Simulation summary

According to WC, ruthenium monoboride (RuB) [P-6m2, no. 187] has a DOS within ~0.4 eV of E_F of 0.304 states/eV per atom. According to SOGGA, In₇AgBa₂ [P-4m2, no. 115] has a DOS within ~0.4 eV of E_F of 0.390 states/eV per atom. According to OFR2, CuBaSi [P2₁3, no. 198] has a DOS within ~0.4 eV of E_F of 0.560 states/eV per atom. At the PBEsol level, a neutral ruthenium-site vacancy (v_Ru) (4-fold site) in InRu₃V₂ [P4/mmm, no. 123] (calculated in a cell of 24 atoms) shows a DOS within ~0.4 eV of E_F of 0.861 states/eV per atom. At the PBEsol level, an iridium-for-cobalt substitution (Ir_Co) in ZnNiCoTi [I-4m2, no. 119] (on 1 of 8 sublattice sites) shows a DOS within ~0.4 eV of E_F of 0.530 states/eV per atom. According to r2SCAN, a gallium-for-aluminum substitution (Ga_Al) (site 1 of 3) in Al₄Pt₃IrCa₂ [C222, no. 21] (on 1 of 12 sublattice sites) has a DOS within ~0.4 eV of E_F of 0.385 states/eV per atom. According to PBEsol, a manganese-for-iron substitution (Mn_Fe) (site 2 of 5) in CoFe₇B₄ [Amm2, no. 38] (on 1 of 21 sublattice sites) has a DOS within ~0.4 eV of E_F of 0.883 states/eV per atom, an electron spin polarization in an energy window around E_F of -5.38 %, a M_tot per cell of 35.1 Bohr magnetons and a maximum site-projected spin moment of 1.878 Bohr magnetons. According to LDA, CoRu₃Ca₂Ge₄ [P-4m2, no. 115] has a DOS within ~0.4 eV of E_F of 0.579 states/eV per atom. At the HSE12s level, a neutral cobalt-site vacancy (V_Co) in Co₄HfSc [F-43m, no. 216] (calculated in a cell of 24 atoms) shows a DOS within ~0.4 eV of E_F of 0.421 states/eV per atom, an electron spin polarization in an energy window around E_F of 14.72 %, a M_tot per cell of 19.92 Bohr magnetons and a maximum site-projected spin moment of 2.001 Bohr magnetons. At the LDA level, MnCu₃LiSe₄ [P-43m, no. 215] shows a DOS within ~0.4 eV of E_F of 0.427 states/eV per atom, an electron spin polarization in an energy window around E_F of 86.81 % and a maximum site-projected spin moment of 2.949 Bohr magnetons. According to r2SCAN-L, an iridium-for-silicon substitution (Ir_Si) in yttrium disilicide (YSi₂) [P6/mmm, no. 191] (with 3.12% iridium) has a DOS within ~0.4 eV of E_F of 0.478 states/eV per atom. At the PBEsol level, Nb₃TiB₄ [Pmm2, no. 25] shows a DOS within ~0.4 eV of E_F of 0.293 states/eV per atom. According to r2SCAN, a neutral zirconium-site vacancy (V_Zr) (next to 8 Fe and 6 Zr) in RhFe₂Zr₃ [P4/mmm, no. 123] (calculated in a cell of 24 atoms) has a DOS within ~0.4 eV of E_F of 0.754 states/eV per atom, an electron spin polarization in an energy window around E_F of -5.42 %, a M_tot per cell of 11.18 Bohr magnetons and a maximum site-projected spin moment of 2.364 Bohr magnetons. According to rev-vdW-DF2, a neutral silicon antisite on the palladium site (Si_Pd) (3-fold site) in Pd₂PtRu₃Si₃ [Pm, no. 6] (calculated in a cell of 36 atoms) (remark: doubtful: the cell, or its vacuum, may be too small for this result) has a DOS within ~0.4 eV of E_F of 0.659 states/eV per atom. According to HSE06, a silver-for-ruthenium substitution (Ag_Ru) (site 1 of 9) in Ir₇Ru₉ [P3m1, no. 156] (with 11.1% silver) has a DOS within ~0.4 eV of E_F of 0.713 states/eV per atom. According to r2SCAN, an arsenic-for-sulfur substitution (As_S) (site 2 of 3) in Ta₂Hf₃S₃Se₇ [P3m1, no. 156] (on 1 of 9 sublattice sites) has a DOS within ~0.4 eV of E_F of 0.331 states/eV per atom. According to r2SCAN, TiRu4NiAl2 [R-3m] has a DOS within ~0.4 eV of E_F of 0.625 states/eV per atom. At the BEEF-vdW level, a neutral Al antisite on the Bi site in Hf3Zr3AlBi2 [P-62m] (supercell of 27 atoms) shows a DOS within ~0.4 eV of E_F of 0.604 states/eV per atom. According to HSE03, Ni substituting for Ru in TaRuPd2 [P4/mmm] (1 in 8) has a DOS within ~0.4 eV of E_F of 0.443 states/eV per atom. According to PBEsol, Cu₂CoVZr₂ [C2/m, no. 12] has a DOS within ~0.4 eV of E_F of 1.081 states/eV per atom, a G_VRH of 64.35 GPa, a VRH Young's modulus of 170.4 GPa, a maximum phonon frequency at Γ (simulation cell) of 304.6 cm⁻¹, a ΔE_mix vs. R-3m Zr₂VCo₃ and R-3m Zr₂VCu₃ of 17.55 meV atom⁻¹ and an isotropic Poisson ratio (VRH) of 0.324. At the PBEsol level, FeHfGe [P4/nmm, no. 129] (remark: doubtful: the average over energy may be far from the value at the Fermi level itself, and can even change the other way) shows a DOS within ~0.4 eV of E_F of 0.819 states/eV per atom. At the r2SCAN level, Sn₆Mn₆Zr [P6/mmm, no. 191] shows a DOS within ~0.4 eV of E_F of 0.664 states/eV per atom, an electron spin polarization in an energy window around E_F of -40.01 % and a maximum site-projected spin moment of 3.728 Bohr magnetons. Measurements on Sn6Mn6Zr (P6/mmm) find an ordered moment of 2.11 μB (powder, for Mn, 2 K, neutron diffraction). According to MS-B86bl, Y4Co4InGa [C2] has a DOS within ~0.4 eV of E_F of 0.764 states/eV per atom, an electron spin polarization in an energy window around E_F of -12.83 % and a maximum site-projected spin moment of 0.709 Bohr magnetons. At the LDA level, Pb substituting for Al in BaPd2Al [R-3m] (1 in 8) shows a DOS within ~0.4 eV of E_F of 0.486 states/eV per atom. According to r2SCAN, HfMg₁₄Ca [P4/mmm, no. 123] has a DOS within ~0.4 eV of E_F of 0.526 states/eV per atom. According to HSE06, a cadmium-for-scandium substitution (Cd_Sc) in MnScAsO [P4/nmm, no. 129] (on 1 of 8 sublattice sites) has a DOS within ~0.4 eV of E_F of 0.253 states/eV per atom, an electron spin polarization in an energy window around E_F of 29.71 %, a M_tot per cell of 28.98 Bohr magnetons and a maximum site-projected spin moment of 3.630 Bohr magnetons. According to r2SCAN, a palladium-for-nickel substitution (Pd_Ni) (13-fold site) in Ni₈N [Fm-3m, no. 225] (on 1 of 32 sublattice sites) has a DOS within ~0.4 eV of E_F of 1.184 states/eV per atom, an electron spin polarization in an energy window around E_F of -54.30 %, a M_tot per cell of 13.87 Bohr magnetons and a maximum site-projected spin moment of 0.838 Bohr magnetons. According to r2SCAN, Sn substituting for In in Ni6In2N [Fm-3m] (1 in 8) has a DOS within ~0.4 eV of E_F of 0.577 states/eV per atom. At the vdW-DF-cx level, a neutral phosphorus-site vacancy (V_P) (next to 3 Cu) in CuNiSr₂P₂ [P-6m2, no. 187] (calculated in a cell of 24 atoms) (remark: doubtful) shows a DOS within ~0.4 eV of E_F of 0.428 states/eV per atom. At the BEEF-vdW level, L12 GaFe₃ shows a DOS within ~0.4 eV of E_F of 0.603 states/eV per atom, an electron spin polarization in an energy window around E_F of -44.09 % and a maximum site-projected spin moment of 2.399 Bohr magnetons. Experiment gives GaFe3 (Fm-3m) an ordered moment of 1.5 μB (for Fe, 298 K, site A). At the PBEsol level, a tin-for-aluminum substitution (Sn_Al) in AlNi₅ [Cmmm, no. 65] (on 1 of 6 sublattice sites) shows a DOS within ~0.4 eV of E_F of 1.240 states/eV per atom, an electron spin polarization in an energy window around E_F of -23.49 %, a M_tot per cell of 6.775 Bohr magnetons and a maximum site-projected spin moment of 0.270 Bohr magnetons. At the MS-PBEl level, a platinum-for-cobalt substitution (Pt_Co) in Ga₃Ni₂Co [P4/mmm, no. 123] (on 1 of 4 sublattice sites) shows a DOS within ~0.4 eV of E_F of 0.396 states/eV per atom, an electron spin polarization in an energy window around E_F of -7.36 %, a M_tot per cell of 3.906 Bohr magnetons and a maximum site-projected spin moment of 1.214 Bohr magnetons.